Calculated properties

## CsGdCdS3 [Cmcm]
r²SCAN+rVV10 results
field gradient Vzz (Cs): 6.12 ×10²¹ V/m²
field gradient's asymmetry (Cs): 0.24
quadrupole coupling size (Cs): 0.508 MHz
highest NQR line (Cs): 0.108 MHz
field gradient Vzz (Gd): 7.84 ×10²¹ V/m²
field gradient's asymmetry (Gd): 0.80

## Ba6AuP3 [P2_1/m]
r²SCAN+rVV10 shifted to the HSE06 gap results
refractive index at long wavelengths: 4.91
electronic permittivity: 24.1
refractive index at 589 nm: 3.01
birefringence at long wavelengths: 2.106
birefringence at 589 nm: 0.603
onset of direct absorption at 1 per μm: 0.31 eV

## MgAu6Ge2 [C2/m]
DFT-r2SCAN results
interband ε2 (0.5 eV): 94
interband ε2 (0.75 eV): 57
interband ε2 (1 eV): 44
interband ε2 (1.25 eV): 35
interband ε2 (1.5 eV): 27
interband ε2 (2 eV): 18

## Cs2BaV3F12 [C2/m]
r²SCAN+U results
states at the Fermi level: 0.19 per eV per atom

## Ag3PdCl7 [Cm]
r²SCAN+rVV10 results
mean electron effective mass: 1.20 m_e

## Ti2AlN [P6_3/mmc]
DFT-r2SCAN results
wavelength (dip in reflectance): 630 nm
reflectance (dip in reflectance): 43 %

## Ti6InSb [Amm2]
DFT-r2SCAN results
shear modulus: 49.0 GPa
Young's modulus: 129 GPa
Poisson ratio: 0.31
density: 6.05 g/cm³
hydrostatic bulk modulus: 114 GPa
universal anisotropy index: 0.38

## NbMnRuSn [F-43m]
DFT-r2SCAN results
mean Bader charge (Nb): 0.90 e
mean Bader charge (Mn): 0.25 e
mean Bader charge (Ru): -1.07 e
mean Bader charge (Sn): -0.08 e

## La5NiIn2 [Pbam]
DFT-r2SCAN results
reflectance (450 nm): 53 %
reflectance (550 nm): 57 %
reflectance (633 nm): 54 %
reflectance (650 nm): 55 %

## CrMn2CuN [P-4m2]
DFT-r2SCAN results
electrons per atom (filled shells, N 2p): 4.3
band centre from the Fermi level (filled shells, N 2p): -6.24 eV

## Pb6WO6(BO3)2 [Cmcm]
r²SCAN+rVV10 results
volume: 16.1 Å³/atom

## Tl5Se2Cl [P4/ncc]
r²SCAN+rVV10 shifted to the HSE06 gap results
computed onset above band gap: 0.33 eV
onset of direct absorption at 10 per μm: 2.02 eV
direct absorption at 589 nm: 12 per μm
efficiency of an ideal solar cell 0.5 μm thick by direct absorption: 16.1 %

## bismuth antimonate [Cmcm]
DFT-r2SCAN results
electrons per atom (filled shells, Sb 5p): 1.0
band centre from the valence band top (filled shells, Sb 5p): -5.07 eV
electrons per atom (filled shells, O 2p): 5.1
band centre from the valence band top (filled shells, O 2p): -2.53 eV

## CoNi6Cu2 [P-6m2]
DFT-r2SCAN results
absorption of a small sphere in water (400 to 700 nm): 15 μm²/μm³
absorption of a small sphere in water (700 to 1350 nm): 3.7 μm²/μm³

## CaPuTe2 [P-3m1]
r²SCAN+rVV10 results
states at Fermi level with spin-orbit coupling: 0.45 per eV per atom

## plutonium trioxide [Pm-3m]
DFT-r2SCAN results
site moments (Pu): 2.26 μB
site moments (O): -0.24 μB

## C11H12ClNO4S [P-1]
r²SCAN+rVV10 results
nearest neighbours (C–H): 1.08 Å
nearest neighbours (C–C): 1.34 Å
nearest neighbours (C–O): 1.34 Å
nearest neighbours (C–N): 1.39 Å
nearest neighbours (O–S): 1.44 Å
nearest neighbours (C–Cl): 1.73 Å

## silica [C2/m]
DFT-r2SCAN results
volume: 16.5 Å³/atom
measured: SiO2 (P3221): volume 13.03 Å³/atom (diffraction)

## TlCdGaF6 [Imma]
r²SCAN shifted to the HSE06 gap results
refractive index at long wavelengths: 1.62
electronic permittivity: 2.61
refractive index at 589 nm: 1.64
birefringence at long wavelengths: 0.003
birefringence at 589 nm: 0.003
Abbe number: 44

## Sc3RuIn3Ge2 [P-62m]
DFT-r2SCAN results
field gradient Vzz (Sc): -2.11 ×10²¹ V/m²
field gradient's asymmetry (Sc): 0.48
quadrupole coupling size (Sc): 11.2 MHz
highest NQR line (Sc): 2.34 MHz
field gradient Vzz (Ru): 4.11 ×10²¹ V/m²
field gradient's asymmetry (Ru): 0.00

## Mn2Si2O7 [C2/m]
r²SCAN+U results
mean spins with what they induce (Mn): 4 μB

## Mg3In3Ga2 [C2/m]
DFT-r2SCAN results
electrons per atom (filled shells, Ga 4p): 2.2
band centre from the Fermi level (filled shells, Ga 4p): -3.57 eV

## LaRuGa6 [P4/mmm]
DFT-r2SCAN results
interband ε2 (0.5 eV): 80
interband ε2 (0.75 eV): 62
interband ε2 (1 eV): 37
interband ε2 (1.25 eV): 24
interband ε2 (1.5 eV): 20
interband ε2 (2 eV): 17

## MgCoSnO4 [Imma]
DFT-HSE06 results
computed least direct gap: 2.88 eV
computed band gap with spin-orbit coupling: 2.88 eV